{"formula": "K2SbNbO6", "sg": "Amm2, no. 38", "case": "nitrogen at the oxygen position (next to 2 Nb), 16.7% N doping", "xc": "r²SCAN", "net spin moment of the cell [μB]": 1, "largest spin moment on one atom [μB]": 0.606}
{"formula": "ScBi3O4Se2", "sg": "Amm2, no. 38", "xc": "HSE06", "remark": "doubtful: it includes the strain energy of another functional's geometry", "energy of mixing from Bi2O2Se and Sc2O2Se in the I4/mmm structure [meV/atom]": 28.25}
{"formula": "K2PdC2", "sg": "P-3m1, no. 164", "case": "(11-20) surface plane, 7.8 Å thin film", "experiment": "bulk K2PdC2 (P-3m1): smallest direct gap = 2.55 eV (powder, diffuse reflectance)", "xc": "HSE06@PBE", "theoretical smallest direct gap [eV]": 1.881}
{"formula": "AgAl", "sg": "P-3m1", "case": "(10-10) surface, 5.1 Å film", "xc": "WC", "remark": "doubtful", "density of states within about 0.2 eV of the Fermi level [states/eV per atom]": 0.377}
{"formula": "InGa2Al3As2P4", "sg": "P1, no. 1", "case": "neutral indium antisite on the aluminum site (site 3 of 3), supercell of 36 atoms", "xc": "r2SCAN+D4", "theoretical widest gap near the Fermi level [eV]": 1.707, "theoretical gap between filled and empty levels [eV]": 1.707}
{"formula": "HfZrO4", "sg": "P21/m, no. 11", "case": "(010) surface plane, 7.1 Å thin film", "xc": "LDA", "remark": "doubtful: it includes the strain energy of another functional's geometry", "surface energy [J/m²]": 1.50}
{"formula": "SnSi4C3Ge2", "sg": "I-4m2", "case": "(100) surface, 6.9 Å film", "xc": "r²SCAN", "work function [eV]": 4.60}
{"formula": "TaVC", "sg": "P3m1, no. 156", "case": "(11-20) surface plane, 7.6 Å thin film", "xc": "r²SCAN", "work function [eV]": 3.57}
{"formula": "GeSi2", "sg": "P3m1, no. 156", "case": "neutral vacancy on the germanium sublattice (site 2 of 2), Ge-rich limit, 24-atom supercell", "xc": "RPBE", "remark": "doubtful: it includes the strain energy of another functional's geometry", "formation energy [eV]": 2.11}
{"formula": "HfMoCN", "sg": "P3m1, no. 156", "xc": "PET-OMat-S (machine-learned potential)", "volume [Å³ per atom]": 11.2}
{"formula": "hydrophilite (CaCl2)", "case": "(010) surface plane, 19.2 Å thin film", "experiment": "bulk CaCl2 (Pnnm): band gap = 10.5 eV (single crystal, XPS and quantum yield)", "xc": "GGA-PBEsol", "theoretical band gap [eV]": 5.20}
{"formula": "IrNi3Si4", "sg": "Pm", "case": "neutral Ir interstitial, 32-atom cell, from the pure elements", "xc": "r²SCAN", "remark": "doubtful: it includes the strain energy of another functional's geometry", "formation energy [eV]": 1.57}
{"formula": "CaIn2", "sg": "P63/mmc, no. 194", "case": "(11-20) surface plane, 4.9 Å thin film", "xc": "MACE-MPA-0 (machine-learned potential)", "surface energy [J/m²]": 0.66}
{"formula": "Cs2SbCl6", "sg": "I41/amd, no. 141", "case": "neutral vacancy on the cesium sublattice, 36-atom supercell, elemental reference states", "xc": "GGA-PBE", "remark": "doubtful: it includes the strain energy of another functional's geometry", "formation energy [eV]": 3.85}
{"formula": "In4Ga4As7P", "sg": "Pm, no. 6", "xc": "r²SCAN", "mean distance from As to its 4 nearest neighbours [Å]": 2.552, "mean distance from P to its 4 nearest neighbours [Å]": 2.461}
{"formula": "Rh2NiPtPb8", "sg": "P422", "xc": "GGA-PBE", "density [g/cm³]": 12.67, "mean distance to the nearest neighbour [Å]": 2.927, "lattice constant a [Å]": 6.893, "lattice constant c [Å]": 5.840, "mean distance from Pt to its 10 nearest neighbours [Å]": 2.979, "mean distance from Ni to its 10 nearest neighbours [Å]": 2.928}